r2SCAN run on Cd5OS4 (Cmc21, no. 36) finished: electronic part of the relative permittivity (εel) = 5.60
r2SCANh run on strontium tellurate (Pbcn, no. 60) finished: electronic part of the relative permittivity (εel) = 3.01, minimum optical phonon frequency at q = 0 = 46 1/cm, highest zone-centre vibrational frequency including the LO shift = 812 1/cm
r2SCAN run on Mg2HgTe3 (Cc, no. 9) finished: electronic part of the relative permittivity (εel) = 6.59
PBE0 run on Ba6HfO8 (Fm-3m) finished: electronic part of the relative permittivity (εel) = 3.41, minimum optical phonon frequency at q = 0 = 26 1/cm, highest zone-centre vibrational frequency including the LO shift = 561 1/cm
r2SCAN run on Ruddlesden-Popper SrSm2Al2O7 finished: electronic part of the relative permittivity (εel) = 3.93, minimum optical phonon frequency at q = 0 = 89 1/cm, highest zone-centre vibrational frequency including the LO shift = 776 1/cm, average frequency ω_avg of the polar lattice vibrations = 201 1/cm
r2SCAN run on Ca3MoO6 (Cmc21) finished: electronic part of the relative permittivity (εel) = 3.31, minimum optical phonon frequency at q = 0 = 65 1/cm, highest zone-centre vibrational frequency including the LO shift = 909 1/cm, frequency of the softest polar mode = 77 1/cm, static birefringence = 0.469
PBE0 run on Ba3CaO4 (Amm2, no. 38) finished: electronic part of the relative permittivity (εel) = 3.56, minimum optical phonon frequency at q = 0 = -152 1/cm, highest zone-centre vibrational frequency including the LO shift = 464 1/cm
r2SCAN run on chalcopyrite zinc tin phosphide (I-42d, no. 122) finished: electronic part of the relative permittivity (εel) = 10.54, minimum optical phonon frequency at q = 0 = 86 1/cm, highest zone-centre vibrational frequency including the LO shift = 359 1/cm, largest principal static dielectric constant = 12.97; vs lab value: electronic permittivity 8.08 (chalcopyrite, 300 K)
PBE0 run on PbMgF4 (Cmc21, no. 36) finished: electronic part of the relative permittivity (εel) = 2.60, minimum optical phonon frequency at q = 0 = 38 1/cm, highest zone-centre vibrational frequency including the LO shift = 555 1/cm
HSE06, on the structure from r2SCAN run on LiMnTiO4 (C2/c) finished: electronic part of the relative permittivity (εel) = 4.39
r2SCAN run on wurtzite-derived Mg2SbN3 finished: electronic part of the relative permittivity (εel) = 4.99, minimum optical phonon frequency at q = 0 = 139 1/cm, highest zone-centre vibrational frequency including the LO shift = 805 1/cm, average frequency ω_avg of the polar lattice vibrations = 482 1/cm
HSE06, on the structure from r2SCAN+U run on Sr3Fe3SbSi2O14 (P321) finished: electronic part of the relative permittivity (εel) = 3.33
r2SCAN run on Ag4HgGe2S7 (Cc, no. 9) finished: electronic part of the relative permittivity (εel) = 7.19, minimum optical phonon frequency at q = 0 = 23 1/cm, highest zone-centre vibrational frequency including the LO shift = 420 1/cm, largest principal static dielectric constant = 14.4
HSE06 run on alpha-lithium oxide finished: electronic part of the relative permittivity (εel) = 2.69, minimum optical phonon frequency at q = 0 = 452 1/cm, highest zone-centre vibrational frequency including the LO shift = 739 1/cm; vs lab value: electronic permittivity 2.68 (infrared reflectivity)
r2SCANh run on Y2O2(O2) (P-3m1) finished: electronic part of the relative permittivity (εel) = 3.56, minimum optical phonon frequency at q = 0 = 63 1/cm, highest zone-centre vibrational frequency including the LO shift = 955 1/cm
PBEsol+U, on the structure from r2SCAN+U run on Fe2GeO4 (Fd-3m) finished: electronic part of the relative permittivity (εel) = 4.85
HSEsol run on TlAs3O8 (P-3, no. 147) finished: electronic part of the relative permittivity (εel) = 3.20, minimum optical phonon frequency at q = 0 = 11 1/cm, highest zone-centre vibrational frequency including the LO shift = 1001 1/cm
r2SCAN run on double perovskite Sr2DyTaO6 finished: electronic part of the relative permittivity (εel) = 4.06
HSE06+D3 run on platinum disulfide (P-3m1, no. 164) finished: electronic part of the relative permittivity (εel) = 16.58, minimum optical phonon frequency at q = 0 = 333 1/cm, highest zone-centre vibrational frequency including the LO shift = 360 1/cm
r2SCAN0 run on CaHgO2 (R-3m) finished: electronic part of the relative permittivity (εel) = 3.54, minimum optical phonon frequency at q = 0 = 124 1/cm, highest zone-centre vibrational frequency including the LO shift = 771 1/cm
r2SCAN run on ZnScGaO4 (R3m, no. 160) finished: electronic part of the relative permittivity (εel) = 4.04, minimum optical phonon frequency at q = 0 = 105 1/cm, highest zone-centre vibrational frequency including the LO shift = 696 1/cm, average frequency ω_avg of the polar lattice vibrations = 280 1/cm
HSE06 run on NaTa3O8 (P21/c, no. 14) finished: electronic part of the relative permittivity (εel) = 4.22, minimum optical phonon frequency at q = 0 = 45 1/cm, highest zone-centre vibrational frequency including the LO shift = 946 1/cm
r2SCANh run on kesterite Ag2ZnSiSe4 finished: electronic part of the relative permittivity (εel) = 6.51, minimum optical phonon frequency at q = 0 = 24 1/cm, highest zone-centre vibrational frequency including the LO shift = 423 1/cm
r2SCAN run on zinc-blende ZnO finished: electronic part of the relative permittivity (εel) = 4.49; vs lab value: ZnO (P63mc): electronic permittivity 3.76